Crystal & Space group & Case & Theory & Remark & Result & measured \\
\hline
Si2CGe & R3m & (11-20) surface, 3.4 Å film & GGA-PBE & - & IP 4.80 eV & - \\
FeNiSi2 & P21 & (100) surface, 4.5 Å film & GGA-PBE & doubtful & surface energy per unit area 1.54 J m-2 & - \\
tetragonal ordered Sc0.75In0.25N & P4/mmm & (110)-oriented surface, 4.6 Å film & GGA-PBE & - & electron affinity 2.84 eV & - \\
rhombohedral NiPtHf2Ge2 & R3m & (11-20)-oriented surface, 6.3 Å film & SevenNet-0 (machine-learned potential) & - & surface energy per unit area 1.50 J m-2 & - \\
monoclinic ordered In0.75Al0.25P0.5As0.5 & Pm & - & GGA-PBE & - & calculated energy band gap 0.44 eV & - \\
InSb3Se4S2 & - & sheet & SCAN & doubtful: it includes the strain energy of another functional's geometry & formation enthalpy -0.33 eV per atom & - \\
trigonal Al3BAs4 & P3m1 & C_As (site 4 of 4), 1 in 16 & GGA-PBEsol & - & a-axis length 3.769 Å; cell length c 12.71 Å; average bond length at the dopant site (4 nearest neighbors) 1.979 Å; per-atom volume change ΔV/V_0 -4.766 % & - \\
Sn3GeO8 & Immm & neutral O vacancy (site 3 of 3), 24-atom cell, from the pure elements & MACE-MPA-0 (machine-learned potential) & - & formation energy 4.04 eV & - \\
hexagonal SnC & P63mc & (10-10)-oriented surface, 6.2 Å film, hydrogen-capped & vdW-DF-C09 & - & IP 4.64 eV & - \\
SnS2 & - & sheet & GGA-PBE & - & IP 6.81 eV & - \\
FeSi-type BeAu & - & (001)-oriented surface, 9.3 Å film & RPBE & - & work function 4.08 eV & - \\
triclinic TiLi5P3 & P-1 & V_Ti×, 36-atom cell & GGA-PBE & - & total spin moment per cell 2.099 μ_B; largest atomic spin magnetic moment 0.344 μ_B & - \\
willemite-II Si3N4 & - & C_N, 1 in 16 & PBEsol+D3(BJ) & doubtful & total spin moment per cell 1 μ_B & - \\
cubic Ag2Na & Fd-3m & V_Na×, 24-atom cell, Ag-rich & MACE-MPA-0 (machine-learned potential) & - & formation energy 0.75 eV & - \\
TiAl & - & (110) film, about 8 Å thick ({100} on the underlying cubic axes), with Pt for the outermost Al & r²SCAN & - & density of states within about 0.2 eV of the Fermi energy 0.835 states/eV per atom; spin polarization near E_F 5.56 %; largest atomic spin magnetic moment 1.097 μ_B & - \\
rhombohedral Ga2Li3 & R-3m & - & GGA-PBEsol & - & density of states within about 0.2 eV of the Fermi energy 0.188 states/eV per atom & - \\
Heusler Ni2MnSb & - & (110)-oriented surface, 6.2 Å film & LDA & - & calculated energy band gap 0.00 eV & - \\
rhombohedral ordered KCl0.5Br0.5 & R-3m & (11-20)-oriented surface, 8.8 Å film & GGA-PBE & - & electron affinity 1.62 eV & - \\
monoclinic ordered Ga1.5Al0.5AsBi & Cm & (010)-oriented surface, 4.3 Å film & GGA-PBE & - & IP 4.83 eV & - \\
tetragonal Ga2InSb3 & I-4m2 & (100)-oriented surface, 6.6 Å film & HSE & - & IP 4.92 eV & - \\
orthorhombic Cd2MgS3 & Pmn21 & (100)-oriented surface, 4.1 Å film & GGA-PBEsol & - & IP 6.19 eV & - \\
orthorhombic NiCoTi2Si8 & Cmmm & V_Ti×, 24-atom cell & r²SCAN & - & density of states within about 0.4 eV of the Fermi energy 0.344 states/eV per atom & - \\
orthorhombic Ag2SO4 & - & (001)-oriented surface, 12.3 Å film & LDA & doubtful: it includes the strain energy of another functional's geometry & surface energy per unit area 0.66 J m-2 & - \\
GeAsSe & - & Ga substituting for Ge (site 2 of 2) in a sheet, 1 in 8 & GGA-PBEsol & - & work function 5.63 eV & - \\
B20 NiSi & - & - & GGA-PBE & doubtful: it includes the strain energy of another functional's geometry & formation enthalpy -0.38 eV per atom & NiSi (Pnma): formation enthalpy -86.3 kJ/mol \\
cubic SnLiSc & F-43m & Sn_Sc×, 24-atom cell, from the pure elements & MS2 & doubtful: it includes the strain energy of another functional's geometry & formation energy 1.24 eV & - \\
triclinic MgGe2O5 & P-1 & - & GGA-PBEsol & doubtful & directionally averaged hole effective mass (harmonic mean) 2.847 m_e & - \\
tetragonal AlZr2 & I4/mcm & - & LDA & - & density of states within about 0.2 eV of the Fermi energy 1.148 states/eV per atom & - \\
orthorhombic ordered Al0.5Ga1.5AsN & Fmm2 & - & GGA-PBEsol & - & average volume per atom 16.2 Å³ per atom & - \\
trigonal InCu2ScO4 & P-3m1 & (11-20)-oriented surface, 8.1 Å film & MACE-MPA-0 (machine-learned potential) & - & surface energy per unit area 0.92 J m-2 & - \\
orthorhombic W3GeSi5 & Fmm2 & - & GGA-PBE & doubtful & density of states within about 0.2 eV of the Fermi energy 0.108 states/eV per atom & - \\
rhombohedral ordered Ta0.8Nb0.2C & R-3m & V_C× (site 1 of 3), 40-atom cell, from the pure elements & GGA-PBEsol & - & formation energy 0.50 eV & - \\